At the r2SCAN+U level, rubidium nickel iron fluoride (RbNiFeF$_{6}$) [Imma, no. 74] shows a largest local moment of 4.07 μ_B, a magnetic polarization J of 0.26 T and a min(E$_{non}$-FM) − E$_{FM}$ of -41 meV per magnetic atom.

At the HSE06 level, Y2Si2O7 [Pnma] shows a theoretical band gap of 7.02 eV.

According to PBEsol, the Ba-Sr-Tl-Bi compound Ba$_{4}$SrTl$_{2}$Bi [I4/mcm, no. 140] has a ρ$_{calc}$ of 6.53 g cm⁻³ and a D(E$_{F}$) of 1.01 per eV per atom.

According to r²SCAN, orthorhombic FeMnBO₄ [#62] has a volume per atom of 9.4 Å3/atom.

At the r2SCAN+U level, CoF3 [Imma] shows a volume per atom of 12.5 Å3/atom. When CoF3 (R-3c) is measured, the volume is 12.09 Å³/atom (diffraction).

According to r²SCAN, Li$_{2}$O$_{4}$W(IV) has an E$_{form}$ of -2.40 eV atom⁻¹. As measured, Li2WO4 (trigonal, R-3) has a formation enthalpy of -1604 kJ/mol.

According to r2SCAN+rVV10, F$_{6}$Hg$_{3}$Se$_{2}$Ta [P$\bar{3}$m1, no. 164] has a volume per atom of 21.2 Å3/atom.

At the PBE level, zirconium tantalum carbide (Zr$_{2}$TaC$_{3}$) [P$\bar{3}$m1, no. 164] shows a ρ$_{calc}$ of 8.94 g cm⁻³, an E$_{compound}$ − E$_{competing}$ phases of 0 meV/atom, a cohesion energy of 8.16 eV atom⁻¹ and a D(E$_{F}$) of 0.26 per eV per atom.

At the r2SCAN+rVV10 level, potassium ruthenium iodide (KRuI$_{3}$) [P6$_{3}$/mmc, no. 194] shows a theoretical E$_{g}$^dir of 0.71 eV.

At the r²SCAN level, the Mn-Ni-Zn-Ga compound Mn$_{5}$Ni$_{2}$Zn$_{2}$Ga [C2/m, no. 12] shows a magnetic moment of 2.04 Bohr magnetons per atom.

At the r²SCAN level, Zr3BiN [Cmcm] shows a shear modulus μ of 54 GPa and a Young's modulus (Y) of 142 GPa.

According to PBE, U2Ag9Al8 [R-3m] has a volume per atom of 18.5 Å3/atom.

At the r²SCAN level, sodium cadmium oxide (Na$_{2}$CdO$_{2}$) [P2$_{1}$2$_{1}$2$_{1}$, no. 19] shows an E$_{form}$ of -1.33 eV atom⁻¹.

According to r2SCAN+rVV10, bismuth mercury telluride (Bi$_{2}$HgTe$_{3}$) [P$\bar{3}$m1, no. 164] has a theoretical band gap of 0.00 eV.

According to r²SCAN, BaAgSb [P-6m2] has an E$_{form}$ of -0.90 eV atom⁻¹.

At the r²SCAN level, the Zr-Ti compound ZrTi$_{2}$ [P6/mmm, no. 191] shows a ρ$_{calc}$ of 5.35 g cm⁻³, a cohesion energy of 4.98 eV atom⁻¹ and a D(E$_{F}$) of 0.93 per eV per atom.